Simulation summary

- InGaS3 (R3m): optB86b-vdW V/N 22 A^3/atom
- HfZr2N3 (Immm): r2SCAN V/N 12 A^3/atom
- Tl2TiO3 (Pnma): r²SCAN+rVV10 V/N 18 A^3/atom
- chalcopyrite BeCN2 (I-42d): HSE06 V/N 6 A^3/atom
- NbTe (Fm-3m): LDA V/N 22 A^3/atom
- SmCuO2 (R-3m): r2SCAN V/N 17 A^3/atom [experiment: volume = 16.51 Å³/atom (diffraction)]
- CrB-type HfAl (Cmcm): PBEsol V/N 18 A^3/atom
- KBaNb2N4 (P4mm): r2SCAN V/N 17 A^3/atom
- CaMgCd4 (P6/mmm): r2SCAN V/N 24 A^3/atom
- Sc2ZrO5 (P-1): LDA V/N 11 A^3/atom
- LiSiBO4 (I-4): r2SCAN V/N 9 A^3/atom [experiment: volume = 9.29 Å³/atom (diffraction)]
- Li2HgO2 (I4/mmm): r²SCAN+rVV10 V/N 11 A^3/atom
- LaCu4AuP2 (P4/mmm): r2SCAN V/N 17 A^3/atom
- KAlF4 (Cm), spin polarisation off: r2SCAN V/N 14 A^3/atom [experiment: KAlF4 (P4/mbm): volume = 13.05 Å³/atom (diffraction)]
- LiMgIr2 (Imm2): r2SCAN V/N 14 A^3/atom
- KI3O8 (P-42_1m): r2SCAN V/N 18 A^3/atom
- LiPt2In4 (P4/mmm): r2SCAN V/N 19 A^3/atom
- SiB2O5 (R32): r²SCAN+rVV10 V/N 14 A^3/atom
- CsCuHgTe2 (I-4m2): r2SCAN V/N 33 A^3/atom
- Ra2LaTaO6 (R-3): HSE06 V/N 17 A^3/atom
- SrTl3 (Pm-3m): r2SCAN V/N 30 A^3/atom
- YbCu5 (P6/mmm): BEEF-vdW V/N 16 A^3/atom [experiment: volume = 14.83 Å³/atom (diffraction)]
- LaNiGa2 (Cmcm): r2SCAN V/N 20 A^3/atom
- TaO2(CNO) (C2/m): r²SCAN+rVV10 V/N 15 A^3/atom